1. MgCdS2 (R3m), neutral Mg interstitial, 32-atom cell, from the pure elements: LAK (remark: doubtful: it includes the strain energy of another functional's geometry) E_form 2.5 eV
2. cubic Li₂S: r²SCAN (remark: doubtful: it includes the strain energy of another functional's geometry) ΔH_f -1.5 eV per atom [lab value: formation enthalpy = -441.4 kJ/mol (298 K)]
3. Ti6CrMn3Ir2 (Amm2): HSE06 density of electronic states g(E) within roughly 0.4 eV on either side of the Fermi level 0.211 states/eV per atom, spin polarization ratio near the Fermi energy -49.84 %, max. atomic spin moment m_s 3.164 μB
4. orthorhombic Ti₃Ta₅C₈ (C222), W_Ti (site 2 of 2), 1/6 substitution: r²SCAN+D3(BJ)-ATM+SOC density of electronic states g(E) within roughly 0.4 eV on either side of the Fermi level 0.301 states/eV per atom
5. cubic Ga₃Mg (Pm3̄m): LDA (remark: doubtful: it includes the strain energy of another functional's geometry) ΔH_f -0.1 eV per atom
6. tetragonal Co₃Si (I4/mcm), (101) surface plane, t_film = 4.0 Å: HSE06 theoretical energy gap 0.0 eV [lab value: bulk Co3Si (phase not stated): band gap = 0 eV (metallic, no gap)]
7. tetragonal In₂AgNaTe₄ (I4̄2m), (100) surface plane, t_film = 9.6 Å: r²SCAN+rVV10 theoretical energy gap 0.8 eV
8. pyrochlore Sn₂Gd₂O₇, vanadium atom occupying a Sn lattice site, 1/8 substitution: HSE06 theoretical ε(lowest unoccupied) − ε(highest occupied) 3.265 eV, net spin magnetic moment per cell 57 μB, max. atomic spin moment m_s 6.928 μB
9. tetragonal Ni₂CoFe₂Mn (P4mm), (110) surface plane, t_film = 6.9 Å: GGA-PBEsol surface formation energy 3.0 J m-2
10. rhombohedral InCdSbSe (R3m), (112̄0) surface plane, t_film = 9.0 Å: r²SCAN surface formation energy 0.3 J m-2
11. hexagonal ordered Ba₀.₅Sr₀.₅Mg₆Zn₄ (P6̄m2): PET-OMAD-S (machine-learned potential) B_0 40 GPa
12. LaAuCuGa2 (P4/nmm): r²SCAN ΔH_f -0.6 eV per atom
13. CoNb₂, (101)-oriented film, ~10 Å thick, outermost Co replaced by Mn: GGA-PBEsol work function 4.2 eV
14. orthorhombic InAl₂Sb₃ (Cmc2₁): r²SCAN polycrystalline shear modulus in the Voigt-Reuss-Hill approximation 28.60 GPa, polycrystalline Young's modulus (Hill) 72.43 GPa, mixing enthalpy with respect to P63mc InSb and P63mc AlSb -0.775 meV/atom, isotropic Poisson ratio (VRH) 0.266, theoretical Vickers hardness (H_v, empirical model) 4.318 GPa, aggregate compressional wave velocity V_P 4.358 km s⁻¹
15. monoclinic SiGe₂N₄ (P2₁/m): HSE06 theoretical largest energy gap near the Fermi level 4.521 eV, theoretical ε(lowest unoccupied) − ε(highest occupied) 4.521 eV
16. Ti3SnH (Pm-3m): PBEsol+DMFT long-time d-shell moment in the paramagnet (maximum over sites) 0.311 μB, largest instantaneous d-shell moment m_inst 1.657 μB
17. tetragonal TaHfSi (P4/mbm): HSE03 theoretical energy gap 0.0 eV
18. monoclinic Pt₂ZrHf₂Se₁₀ (Cm): rev-vdW-DF2 ΔH_f -0.9 eV per atom
19. V8Ga2C3N3 (P-3m1), B substituting for C (site 1 of 2), 11.1% B: MS-PBEl density of electronic states g(E) within roughly 0.4 eV on either side of the Fermi level 0.611 states/eV per atom
20. tetragonal SnPd₅Ge (P4/mmm): HSE06 density of electronic states g(E) within roughly 0.4 eV on either side of the Fermi level 0.165 states/eV per atom
21. hexagonal InMg₇ (P6̄m2), Sn_Mg (site 2 of 3), 4.76% Sn substitution: TPSS density of electronic states g(E) within roughly 0.4 eV on either side of the Fermi level 0.422 states/eV per atom
22. CrB-type PtHf, neutral V_Hf, supercell of 24 atoms: r²SCAN average outward displacement of the defect's nearest neighbors 0.059 angstrom, maximum atomic displacement in the host lattice 0.115 angstrom
23. monoclinic Ga₃Rh₂Sr₂ (C2/m), Ni_Rh, 1/8 substitution: r²SCAN (remark: doubtful: the cells may differ in a second way, such as a distortion that only some of them made, so their differences needn't come from the stated change) density of electronic states g(E) within roughly 0.4 eV on either side of the Fermi level 0.410 states/eV per atom
24. tetragonal Rh₅Y₄Sr (P4/mmm), (110) surface plane, t_film = 7.2 Å: GGA-PBEsol work function 3.6 eV